{"compound": "NaTiTa2N4", "space_group": "R-3m", "method": "DFT (r2SCAN)", "average volume per atom [A^3/atom]": 11}
{"compound": "SrZrSb", "space_group": "I4/mmm", "method": "r2SCAN+rVV10", "remark": "the magnetic order is undecided", "largest atomic magnetic moment [Bohr magnetons]": 0.08, "spontaneous magnetization [T]": 0.03, "magnitude of the spin polarisation of the Fermi-level density of states [%]": 6, "energy change from FM to the most stable non-FM ordering [meV per magnetic atom]": 3}
{"compound": "ZrPbB", "space_group": "R-3m, rhombohedral", "method": "DFT (PBEsol)", "formation enthalpy [eV per atom]": -0.6}
{"compound": "Th2SiC", "space_group": "P6_3/mmc, hexagonal", "system": "(10-10) slab", "method": "DFT (r2SCAN)", "remark": "perhaps lowered by a distortion", "surface energy σ [J/m^2]": 0.5}
{"compound": "ordered Ta0.5Nb0.5N", "space_group": "P6_3mc, hexagonal", "system": "(10-12) slab", "method": "DFT (r2SCAN)", "surface energy σ [J/m^2]": 2.8}
{"compound": "Al2PuN3", "space_group": "Cmc2_1, orthorhombic", "method": "DFT (r2SCAN)", "formation enthalpy [eV per atom]": -1.5}
{"compound": "CrRhO3", "space_group": "R-3", "system": "(01-12) surface", "method": "r2SCAN+U", "ionisation energy [eV]": 5.0}
{"compound": "Li2Ir", "space_group": "P-3m1, trigonal", "method": "DFT (r2SCAN)", "crystallographic density Dx [g/cm^3]": 7.88, "signed distance to the hull of all other phases (positive above) [meV per atom]": 107, "atomisation energy per atom [eV per atom]": 3.58, "density of states at the Fermi level [per eV per atom]": 0.54}
{"compound": "Tm2O2Te", "space_group": "I4/mmm, tetragonal", "method": "hybrid DFT (HSE06)", "remark": "4f levels left out", "computed electronic band gap [eV]": 1.4}
{"compound": "CuAl4Ge4P7", "space_group": "F-43m, cubic", "method": "r2SCAN+rVV10", "formation enthalpy [eV per atom]": -0.3}
{"compound": "Ti16Ru15Sb", "space_group": "R3m, rhombohedral", "method": "DFT (r2SCAN)", "B0 [GPa]": 220}
{"compound": "Ba3In2O6", "space_group": "I4/mmm, tetragonal", "method": "hybrid DFT (HSE06)", "computed electronic band gap [eV]": 2.1, "experimental value": "band gap = 2.8 eV (tetragonal, powder)"}
{"compound": "CsAgTe", "space_group": "Cmcm", "system": "(010) surface", "method": "r2SCAN+rVV10", "surface energy σ [J/m^2]": 0.3}
{"compound": "hexagonal antiperovskite Ba3SbN", "space_group": "P63/mmc", "system": "(11-20) surface", "method": "r2SCAN+rVV10", "surface energy σ [J/m^2]": 0.7}
{"compound": "KPdSe", "space_group": "P2_1/c, monoclinic", "method": "hybrid DFT (HSE06)", "computed electronic band gap [eV]": 0.8}
{"compound": "K8Sc9Zr18O18N18", "space_group": "P3m1, trigonal", "method": "DFT (r2SCAN)", "formation enthalpy [eV per atom]": -2.5}
{"compound": "YZr2N3", "space_group": "I4/mmm, tetragonal", "method": "hybrid DFT (HSE06)", "computed electronic band gap [eV]": 0.0}
{"compound": "BSe", "space_group": "C2/m", "system": "(20-1) surface", "method": "r2SCAN+rVV10", "surface energy σ [J/m^2]": 0.1}
{"compound": "Cs2BeTi3O8", "space_group": "Pc", "method": "DFT (r2SCAN)", "computed electronic band gap [eV]": 3.5}
{"compound": "tetragonal SrC2", "method": "DFT (r2SCAN)", "self-trapped hole (STH) binding energy [eV]": 0.42, "single-particle level of the hole polaron measured from the VBM [eV]": 1.09}
{"compound": "BaAl2Si2O8", "space_group": "P21/c", "system": "(110) surface", "method": "DFT (r2SCAN)", "surface energy σ [J/m^2]": 1.2}
{"compound": "CsBaHfTaO6", "space_group": "Cmcm, orthorhombic", "method": "hybrid DFT (HSE06)", "computed electronic band gap [eV]": 3.4}
{"compound": "Ta19Nb4Pb2", "space_group": "P4/mmm, tetragonal", "method": "DFT (r2SCAN)", "magnetic moment per atom [μB per atom]": 0.0}
{"compound": "Hf3GeN", "space_group": "Cmcm, orthorhombic", "method": "DFT (r2SCAN)", "average volume per atom [A^3/atom]": 16}